Simulation summary

HSE run on K4NiSb2S8 (P-1, triclinic), lattice parameters set to K4NiP2S8 values finished: calculated E_g^dir = 2.795 eV
r²SCAN+D3(BJ) run on CdNS3 (R-3, rhombohedral) finished: mean atomic volume = 18.2 A^3/atom
GGA-PBEsol run on YInGe2O7 (C2, monoclinic), -2% biaxial strain parallel to (001) finished: ΔE vs. the undeformed cell = 5.952 meV/atom, mean biaxial stress (tension positive) = -3.593 GPa
DFT-LDA run on CdCuOS (P4/nmm, tetragonal), +1.5% (100) biaxial strain, out-of-plane dimension fixed finished: near-Fermi-level density of states (DOS, window half-width ≈ 0.2 eV) = 0.275 states/eV per atom
SevenNet-l3i5 (machine-learned potential) run on KBSiS4 (I-4, tetragonal) finished: formation energy = -0.66 eV/atom
HSE run on InMnVH6 (P312) (remark: doubtful: it includes the strain energy of another functional's geometry) finished: formation energy = 0.16 eV/atom
optB86b-vdW run on RuCu3 (Cmmm) finished: formation energy = 0.17 eV/atom
GGA-PBEsol run on platinum palladium silicide PtPd2Si2 (P4/mbm, tetragonal) finished: mean atomic volume = 14.1 A^3/atom
N12-SX run on CsVOBr2Cl2 (C2) finished: calculated bandgap = 2.30 eV
GGA-PBEsol run on In2Sn2IBr5 (Cm) finished: bulk modulus = 12 GPa
BEEF-vdW run on SnSi6C (Cm, monoclinic) finished: mean atomic volume = 18.8 A^3/atom
PET-OMat-S (machine-learned potential) run on Ca2Zn3CdGa2Al2 (C2, monoclinic) finished: mean atomic volume = 20.4 A^3/atom
HISS+SOC run on palladium platinum boride PdPtB2 (I-4m2, tetragonal), under 4.5 GPa finished: calculated bandgap = 0.00 eV
PET-OMat-S (machine-learned potential) run on hexagonal FeGe (P6/mmm), -1.2% uniaxial strain along [1-100] finished: mean atomic volume = 14.3 A^3/atom; vs experiment: unstrained FeGe (P213): volume 12.89 Å³/atom (diffraction)
optB88-vdW run on TiAuIn2 (P4/mmm), -3.6% uniaxial strain along [001] finished: lowest ω_opt(Γ) (< 0 if imaginary) = 47.66 cm-1
HSE run on potassium lithium vanadium selenide KLi2VSe4 (I-42m, tetragonal) finished: calculated bandgap = 1.90 eV
GGA-PBEsol run on RuGe2Al6 (P-62m, hexagonal) finished: bulk modulus = 97 GPa
r²SCAN run on Al3As2Sb (Imm2, orthorhombic), +3% biaxial strain parallel to (010) finished: lowest ω_opt(Γ) (< 0 if imaginary) = 83.89 cm-1, lattice thermal conductivity (κ_xx + κ_yy + κ_zz)/3 at 300 K = 41.89 W/(m K), isotropic average of the lattice thermal conductivity tensor at 300 K in the absence of isotopic disorder = 43.05 W/(m K)
HSE run on ZrAlZn intermetallic (I4mm, tetragonal) finished: bulk modulus = 100 GPa
GGA-PBEsol run on titanium tin oxide Ti3SnO8 (Immm, orthorhombic) finished: mean atomic volume = 10.8 A^3/atom
r²SCAN run on CuIn3P2Se2 (P-4m2) finished: ρ = 5.177 g/cc, nearest-neighbor distance averaged over all atoms = 2.506 angstrom, lattice parameter a = 4.157 angstrom, lattice parameter c = 11.65 angstrom, average distance from the Cu site to its 4 nearest neighbors = 2.431 angstrom
PET-MAD-S 1.6 (machine-learned potential) run on Sr2AlAsO6 (Fm-3m, cubic) (remark: without LO-TO splitting) finished: top zone-centre optical mode = 779 cm-1
GAM run on Zn2Y2Cu2As3P (Cm, monoclinic) finished: mean atomic volume = 19.9 A^3/atom
SCAN+rVV10 run on calcium gadolinium oxide Ca2GdO3 (P-3m1, trigonal) (remark: not the ground state) finished: net magnetization = 1.21 μ_B/atom